With DFT (PBE), we obtain for Hf2Zr3NbN6 [P3m1] a density of states within about 0.4 eV of the Fermi level of 0.293 states/eV per atom.
Calculations on SnGeSeTe [R3m] ((11-20) in-plane biaxial strain of -1%) with PBE0@PBE yield a computed smallest direct gap of 0.990 eV.
With PET-OMat-S (machine-learned potential), we obtain for Cd2AsI [P3m1] a volume of 30.4 Å³/atom.
With PET-OMAD-S (machine-learned potential), we obtain for aluminum nitride [Fm-3m] a volume of 8.3 Å³/atom. Experimentally, AlN (P63mc) has a volume of 10.43 Å³/atom (diffraction).
Calculations on Al3PAs2 [P3m1] with DFT (PBEsol) (remark: without LO-TO splitting) yield a highest zone-center phonon of 426 cm-1.
Calculations on ZrGeO4 [P21212] with rigid-ion Morse (force field) (remark: without LO-TO splitting) yield a highest zone-center phonon of 922 cm-1. In the lab, ZrGeO4 (I41/a) shows a highest zone-centre phonon of 802 cm⁻¹ (powder, Raman spectroscopy).
Calculations on IrCo3GeSi3 [R3] with DFT (PBE) (remark: doubtful) yield a shear modulus (Hill average) of 88.22 GPa, a Young's modulus (Hill average) of 232.0 GPa, an elastic constant C11 of 320.7 GPa, an elastic constant C12 of 150.5 GPa, an elastic constant C13 of 144.8 GPa and an elastic constant C33 of 363.0 GPa.
Calculations on silicon carbide [Cm] with r2SCAN meta-GGA yield a volume of 11.0 Å³/atom. When SiC (27-layer polytype, R3m) is measured, the volume is 10.34 Å³/atom (diffraction).
With PET-MAD-S 1.6 (machine-learned potential), we obtain for TaNbC2 [P-6] a shear modulus (Hill average) of 143.2 GPa, a Young's modulus (Hill average) of 363.9 GPa, an elastic constant C11 of 419.9 GPa, an elastic constant C12 of 203.0 GPa, an elastic constant C13 of 131.8 GPa and an elastic constant C33 of 615.6 GPa.
With HSE06@PBE, we obtain for potassium aluminate [Fd-3m] a computed band gap of 4.51 eV.
With DFT (PBEsol), we obtain for Al3As2Sb [I-4m2] (on the lattice of Ga3As2Sb) an elastic constant C33 of 98.58 GPa, an elastic constant C44 of 45.00 GPa, a Poisson's ratio (Hill average) of 0.284, a longitudinal speed of sound in a polycrystal of 5.403 km/s, a transverse speed of sound in a polycrystal of 2.969 km/s and an elastic Debye temperature of 338.9 K.
Calculations on SnGe [P63/mmc] (at p = 4.5 GPa) with DFT-LDA yield a volume of 21.5 Å³/atom.
Calculations on vanadium dioxide(B) ((001) in-plane biaxial strain of +1.6%) with RPBE yield a density of states within about 0.4 eV of the Fermi level of 0.418 states/eV per atom, a spin polarisation near the Fermi level of 96.55 % and a largest spin moment on one atom of 1.132 μB.
Calculations on InGa2AlP4 [P-4m2] with r²SCAN+SOC yield a computed band gap of 1.71 eV.
With r2SCAN meta-GGA, we obtain for ThPb2 [P4/nmm] a volume of 31.2 Å³/atom.
With SevenNet-0+D3(BJ) (machine-learned potential), we obtain for In2Ga3AlN6 [P3m1] a bulk modulus of 169 GPa.
With r2SCAN meta-GGA, we obtain for TiGa3O6 [R3] a magnetic moment of 0.10 μB/atom.
With rVV10, we obtain for MgGe2ZrO5 [P3m1] a formation energy of -2.10 eV/atom.
Calculations on cristobalite-type boron arsenate [I-4] with CHGNet 0.3.0 (machine-learned potential) yield a lowest optical phonon at the zone centre (negative if imaginary) of 170.4 cm⁻¹.
Calculations on Si2CGe [Cm] ((010) in-plane biaxial strain of +2%) with rSCAN (remark: doubtful: the k-mesh, or the interpolation on it, may be too coarse) yield a density of states within about 0.2 eV of the Fermi level of 0.136 states/eV per atom.
Calculations on MgSc2SnO6 [Imm2] with SevenNet-l3i5+D3(BJ) (machine-learned potential) yield a volume of 12.0 Å³/atom.
With HSE06@PBE, we obtain for In2AlN3 [Imm2] (uniaxial strain ε = -1.2% along [001]) a computed band gap of 1.61 eV.
Calculations on Si3C2Ge [P3m1] (at 1.5 GPa) with DFT (PBEsol) (remark: doubtful: the k-mesh, or the interpolation on it, may be too coarse) yield a lattice constant a of 3.051 Å, a lattice constant c of 19.07 Å, a mean distance to the nearest neighbour of 2.043 Å and a longest distance from Si to its first shell of neighbours of 2.627 Å.
Calculations on CsCl-type rubidium bromide (uniaxial strain ε = +2.25% along [110]) with DFT (PBE) (remark: doubtful) yield a hole mass (harmonic mean over directions) of 1.304 m_e.
Calculations on ErNiAl4 [Cmcm] with DFT (PBE) yield a lattice constant a of 4.047 Å, a lattice constant b of 15.29 Å and a lattice constant c of 6.630 Å.
Calculations on hydrogen sulphide [P42nm] with rev-vdW-DF2 (remark: doubtful) yield a hole mass (harmonic mean over directions) of 1.230 m_e.
With DFT (PBE), we obtain for Cu6SnSb [Pmm2] (under uniaxial strain of +3% in the [001] direction, other dimensions fixed) a density of states within about 0.2 eV of the Fermi level of 0.235 states/eV per atom and a uniaxial stress, positive in tension of 3.337 GPa.
With DFT (PBE), we obtain for TaW2Mo [P2/m] (uniaxial strain ε = -2% along [010]) a density of states within about 0.2 eV of the Fermi level of 0.383 states/eV per atom, a mean Fermi velocity of 7.479 10⁵ m/s, an energy relative to the unstrained cell of 6.155 meV/atom and a uniaxial stress, positive in tension of -6.164 GPa.
Calculations on Hg4TeSe3 [P-43m] (+2% biaxial strain in the (001) plane) with Stillinger-Weber (force field) yield a volume of 29.9 Å³/atom.
Calculations on PbZnTe2 [P63mc] with DFT-LDA yield a computed smallest direct gap of 0.963 eV.
Calculations on Mn2TeSe [R-3m] with DFT (PBEsol) (remark: doubtful) yield a formation energy of -0.13 eV/atom.
With PBEsol+D3(BJ), we obtain for MgCdZn2S4 [P3m1] a hole mass (harmonic mean over directions) of 0.508 m_e.